Computed values

ordered CaSe$_{0.5}$Te$_{0.5}$ [R$\bar{3}$m, no. 166], (11$\bar{2}$0) facet, slab thickness = 8.7 Å; HSE06; theoretical minimum direct band gap 2.665 eV
BAlN$_2$, (11$\bar{2}$0)-oriented film, around 9 Å in thickness, indices relative to the ordered structure's axes; PBE0@PBE; theoretical minimum direct band gap 4.651 eV
scotlandite (PbSO$_3$), (010) facet, slab thickness = 5.4 Å; LAK; theoretical minimum direct band gap 3.769 eV
GaP [R$\bar{3}$m, no. 166], (0001) facet, slab thickness = 6.4 Å; r²SCAN; theoretical minimum direct band gap 2.391 eV [observed: bulk GaP (F-43m): smallest direct gap = 2.78 eV (E0 end point of the alloy series)]
ordered Mg$_{0.5}$Zn$_{0.5}$O [P3m1, no. 156], (11$\bar{2}$0) facet, slab thickness = 9.9 Å; HSE06@PBE; theoretical minimum direct band gap 3.751 eV [observed: Mg0.5Zn0.5O (alloy, P63mc): band gap = 4.5 eV (film)]
vacancy-ordered double perovskite Cs$_2$TiCl$_6$, (111) facet, slab thickness = 5.9 Å; PBEsol; theoretical minimum direct band gap 2.376 eV
In2AlP3 [I-4m2], (100) surface, 6.1 Å film; PBEsol; theoretical minimum direct band gap 0.769 eV
Bi2Te3 [R-3m]; r²SCAN; theoretical minimum direct band gap 0.464 eV [observed: smallest direct gap = 0.18 eV]
ordered ZnS$_{0.5}$Te$_{0.5}$ [R3m, no. 160], (11$\bar{2}$0) facet, slab thickness = 4.0 Å; PBE; theoretical minimum direct band gap 2.938 eV
WMoTe4 [Cm], sheet, 4 layers; r²SCAN+rVV10; theoretical minimum direct band gap 0.988 eV
ordered Mg$_{0.5}$Hg$_{0.5}$S [R3m, no. 160], (11$\bar{2}$0) facet, slab thickness = 4.1 Å; HSE06@PBE; theoretical minimum direct band gap 3.842 eV
ordered Cd$_{0.5}$Zn$_{0.5}$O [P3m1, no. 156]; HSE06; theoretical minimum direct band gap 1.432 eV
In$_2$GaSe$_3$ [P1, no. 1], 2D sheet, 2-layer; HSE06@PBE; theoretical minimum direct band gap 1.909 eV
CdZn$_2$S$_2$Se [Imm2, no. 44], (100) facet, slab thickness = 5.9 Å; HSE06@PBE; theoretical minimum direct band gap 2.916 eV
SiC [P$\bar{6}$m2, no. 187], 2D sheet, 4-layer; LAK; theoretical minimum direct band gap 2.176 eV [observed: bulk SiC (cubic, F-43m): smallest direct gap = 6.0 eV (300 K)]
wurtzite InN [P6$_3$mc, no. 186], (10$\bar{1}$0) facet, slab thickness = 6.1 Å; LDA; theoretical minimum direct band gap 0.609 eV [observed: bulk InN (P63mc): band gap = 0.7 eV (300 K, direct)]
Li3AuS2 [Ibam], (010) surface, 5.6 Å film; HSE06@PBE; theoretical minimum direct band gap 3.106 eV
chalcopyrite-type ZnSnSb$_2$, (110) facet, slab thickness = 4.5 Å; rev-vdW-DF2; theoretical minimum direct band gap 0.828 eV [observed: bulk ZnSnSb2 (chalcopyrite, I-42d): band gap = 0.4 eV (298 K)]
MoSeTe [Pmma, no. 51], 2D sheet, 2-layer; HSE06@PBE; theoretical minimum direct band gap 1.464 eV
tetragonal ZrO$_2$, (100) facet, slab thickness = 7.2 Å; PBEsol; theoretical minimum direct band gap 3.495 eV [observed: ZrO2 (tetragonal, P42/nmc): smallest direct gap = 5.87 eV (film, nanostructure, 5 nm layers in Al2O3 nanolaminate, Al2O3 absorption subtracted, optical transmission and reflection)]
α-Ga2O3 [R-3c], (0001) surface, 9.0 Å film; PBEsol+D3; theoretical minimum direct band gap 2.925 eV [observed: bulk Ga2O3 (corundum, R-3c): smallest direct gap = 5.32 eV]
BiSbTe$_3$ [R3m, no. 160], 2D sheet, 2-layer; PBE+rVV10L; theoretical minimum direct band gap 0.471 eV
PtSSe [P2$_1$/m, no. 11], 2D sheet, layer count 1; vdW-DF-cx; theoretical minimum direct band gap 1.667 eV
ZrS$_2$ [P2$_1$/c, no. 14]; PBE; theoretical minimum direct band gap 0.928 eV